Compound; Symmetry; System; measured; Theory; Remark; Result
monoclinic Cu2SiS3; Cc; vanadium dopant on a silicon site, x_V = 12.5%; undoped Cu2SiS3 (Cc): band gap = 2.56 eV (powder); DFT-HSE06; -; "calculated widest gap near the Fermi level 0.942 eV; calculated gap between filled and empty levels 0.942 eV; net spin moment of the cell 1 μB; largest spin moment on one atom 1.216 μB"
Sr2WO5; C2; -; -; mBEEF; doubtful; hole mass (harmonic mean over directions) 3.203 m_e
Au3InSb2; I4/mmm; (110) face, film 5.6 angstroms in thickness; -; DFT-HSE06; -; density of states within about 0.2 eV of the Fermi level 0.485 states/eV per atom
Ta3Ru4Al; P4/mmm; (110) surface, 8.6 Å film; -; DFT-r2SCAN; -; work function 4.65 eV
Ca2LaCu; P4mm; -; -; DFT-PBEsol; -; elastic Debye temperature 212.0 K
MgCuZn2Se4; I-42m; -; -; PET-OMat-S (machine-learned potential); -; "elastic constant C44 21.88 GPa; Poisson's ratio (Hill average) 0.369; longitudinal speed of sound in a polycrystal 3.979 km/s; transverse speed of sound in a polycrystal 1.815 km/s; elastic Debye temperature 212.0 K"
La3AlS6; R3; -; -; DFT-HSE06; -; bulk modulus 63 GPa
TiCrN; P4/nmm; (100) face, film 5.9 angstroms in thickness; -; PBEsol+DMFT; -; calculated band gap 0.00 eV
Nb13Rh3; Amm2; Pt substituting for Rh (next to 11 Nb and 3 Rh), 1 in 6; -; TM; doubtful: it includes the strain energy of another functional's geometry; substitution energy -0.29 eV
Mg3In2Sn3; P-1; bismuth dopant on a tin site (Bi_{Sn}) (next to 4 In, 6 Mg and 2 Sn), 1 of 12 replaced; -; DFT-PBEsol; -; substitution energy 0.10 eV
TaPt; P4/nmm; (110) face, film 9.4 angstroms in thickness; -; DFT (LDA); doubtful: it includes the strain energy of another functional's geometry; surface energy 2.57 J/m2
Y3SnTe2; C2/c; phosphorus dopant on a tellurium site (P_{Te}) (site 2 of 2), 1 of 12 replaced; -; DFT-r2SCAN; -; density of states within about 0.4 eV of the Fermi level 0.288 states/eV per atom
beta-MgMoO4; C2/m; indium dopant on a magnesium site (In_{Mg}) (site 1 of 2), 1 of 4 replaced; -; DFT-PBEsol; -; substitution energy 4.47 eV
ZrInSn; Cmcm; (001) face, film 4.2 angstroms in thickness; -; MACE-MPA-0 (machine-learned potential); -; surface energy 0.94 J/m2
CoAu2CuSn4; P3m1; (11-20) face, film 8.2 angstroms in thickness; -; DFT-r2SCAN; -; calculated band gap 0.00 eV
Hf5VAg4; Cmmm; -; -; DFT-r2SCAN; -; energy of formation -0.02 eV/atom
double perovskite Sr2YTaO6; -; (010) face, film 11.7 angstroms in thickness; -; DFT-HSE06; -; electron affinity 1.65 eV
SiS2; Pna21; (100) surface, 11.7 Å film; -; DFT-HSE06; -; calculated smallest direct gap 2.338 eV
MgYCu4; F-43m; -; -; DFT-PBEsol; -; volume 15.1 Å³/atom
ordered WS1.5Te0.5; -; niobium dopant on a tungsten site (Nb_{W}) (next to 5 S and 1 Te) in a sheet, 1 of 12 replaced; -; DFT-PBEsol; -; substitution energy -0.65 eV
LaRhSi; P2_13; (001) face, film 9.5 angstroms in thickness; -; DFT-HSE06; doubtful: it includes the strain energy of another functional's geometry; surface energy 1.44 J/m2
CdI2-type ZrTe2; -; antimony dopant on a zirconium site (Sb_{Zr}), 1 of 9 replaced; -; r2SCAN+D3(BJ); -; "lattice constant a 4.035 Å; lattice constant c 6.631 Å; mean distance from the doped site to its 6 nearest neighbours 2.995 Å; change in volume per atom 1.490 %"
YZrN2; P4/mmm; indium dopant on an yttrium site (In_{Y}), 1 of 8 replaced; -; DFT-PBEsol; -; substitution energy 4.59 eV
V15Co; Cmmm; neutral vanadium monovacancy (v_{V}) (site 4 of 7), supercell of 32 atoms; -; SOGGA; -; density of states within about 0.4 eV of the Fermi level 1.444 states/eV per atom